{"compound": "moncheite (PtTe2)", "system": "(11-20) slab, t_film = 4.1 Å", "expt.": "PtTe2 (1T, P-3m1): work function = 4.65 eV (single crystal, (001) face, ultraviolet photoelectron spectroscopy)", "method": "PBEsol", "work function [eV]": 4.18}